Calculated properties

GLLB-SC predicts that NiAs-type MgTe (P63/mmc) (+1% uniaxial strain along [1-100]) has a calculated smallest direct gap of 3.421 eV. As measured, unstrained MgTe (F-43m) has a band gap of 3.67 eV (2 K).
TM gives ordered Hf0.75Ti0.25O2 (R-3m) (at 4 GPa) a calculated smallest direct gap of 2.202 eV.
HSE06 gives ordered Ga0.2In0.6Al0.2N (R3m) (-2.25% uniaxial strain along [11-20], other dimensions held) a calculated smallest direct gap of 1.123 eV, an E(ε) − E(0) of 6.062 meV per atom and an applied uniaxial stress (σ > 0 for tension) of -6.449 GPa.
evGW0@r2SCAN gives HgZn3S4 (P3m1) (-1% biaxial strain in the (0001) plane) a calculated smallest direct gap of 2.006 eV.
HSE06 gives AuLaTe2 (R-3m) a calculated smallest direct gap of 1.971 eV.
r2SCAN+D3(BJ)-ATM predicts that CO2 (Pbcn) (at 4.5 GPa) has a calculated smallest direct gap of 7.519 eV.
SOGGA gives C6Cl4S4 (P2_1/c) (+1.2% uniaxial strain along [001]) a calculated smallest direct gap of 0.971 eV.
PBE0@PBE gives HfNaNbO6Sr (F-43m) (+2% biaxial strain in the (001) plane) a calculated smallest direct gap of 4.986 eV.
LDA gives AuH2NaS2 (Pm) (on the lattice of NaAgH2S2) a calculated smallest direct gap of 0.862 eV.
evGW0@r2SCAN gives ordered Hf0.125Ti0.875O2 (P1) a calculated smallest direct gap of 4.210 eV.
HSE06+D3 predicts that O3PbRu (P2_1/m) (at 2 GPa) has a calculated smallest direct gap of 1.182 eV and a harmonic mean of the directional hole effective masses of 0.667 m₀.
GAM gives GeLi2Se4Sr (I-42m) (at 1.5 GPa) a calculated smallest direct gap of 1.465 eV.
LDA gives BeCuGaTe3 (Cc) a calculated smallest direct gap of 0.841 eV.
HSE06 predicts that Cu3Na3P2S6Se2 (P1) has a calculated smallest direct gap of 2.993 eV.
LDA predicts that CdN2Zr (I4_1/amd) (+1% uniaxial strain along [001]) has a calculated smallest direct gap of 1.449 eV.
HSE06 gives Cd4Mg3S2Se5 (R3m) (+2.4% biaxial strain in the (11-20) plane) a calculated smallest direct gap of 1.042 eV, an E(ε) − E(0) of 9.245 meV per atom and an average in-plane normal stress (+ tensile, − compressive) of 2.982 GPa.
DD-PBE0 gives alpha-C3Mg2 a calculated smallest direct gap of 3.813 eV.
HSE06 gives Sr2S3 (P-1) a calculated smallest direct gap of 2.547 eV.
PBEsol predicts that ordered In0.5Ga0.5P0.75As0.25 (Pm) has a calculated smallest direct gap of 0.240 eV.
evGW0@PBEsol predicts that ordered SrZr0.5Ti0.5O3 (P4/mmm) (on the lattice of Ba2ZrTiO6) has a calculated smallest direct gap of 4.381 eV and a median of the energy distribution of optical transitions of 9.537 eV.
Hartree-Fock gives Cd3PbSeTe3 (Pmm2) a calculated smallest direct gap of 6.998 eV.
HSE06+D3(BJ) predicts that C9H8BrNO (P-1) (at 4 GPa) has a calculated smallest direct gap of 3.929 eV.
GW (G0W0 from r2SCAN) gives C6H3Cl3 (C2/c) (-2.4% biaxial strain in the (001) plane, other dimensions held) a calculated smallest direct gap of 6.246 eV.
PBEsol+D3(BJ) gives BeHg3S4 (P-43m) (-1.2% biaxial strain in the (001) plane) a calculated smallest direct gap of 0.518 eV.
PBE0-1/3 gives ordered Mg0.5Cd0.5O (P4/nmm) a calculated smallest direct gap of 4.392 eV.
r²SCAN predicts that zincblende InN (at 15 GPa) (remark: doubtful: the gap is so narrow that the bands may be crossed or inverted) has a calculated smallest direct gap of 0.110 eV. As measured, InN (zincblende, F-43m) at ambient pressure has a band gap of 0.61 eV (direct).
mTASK gives C4H8N10O8 (P-1) a calculated smallest direct gap of 3.362 eV.
HSE06+D3(BJ) predicts that C6H8Al2O4 (P-1) (+2% uniaxial strain along [001]) has a calculated smallest direct gap of 4.373 eV.
HSE06 predicts that AgAu2CuIn4Te8 (Amm2) (+2% biaxial strain in the (001) plane) has a calculated smallest direct gap of 0.234 eV.
vdW-DF-cx gives C18H10Cl2O2S2 (P-1) a calculated smallest direct gap of 1.312 eV. Experimentally, it has an optical gap of 2.08 eV (295 K, optical spectroscopy).
HSE06+D3 predicts that C5H6N2O4 (P-1) (+1% biaxial strain in the (010) plane) has a calculated smallest direct gap of 5.001 eV.
PBEsol predicts that wurtz-stannite Cu2MgS4Si (-1% biaxial strain in the (001) plane) has a calculated smallest direct gap of 1.799 eV. When unstrained Cu2MgS4Si (Pmn21) is measured, the band gap is 3.2 eV (powder, UV/Vis/NIR diffuse reflectance).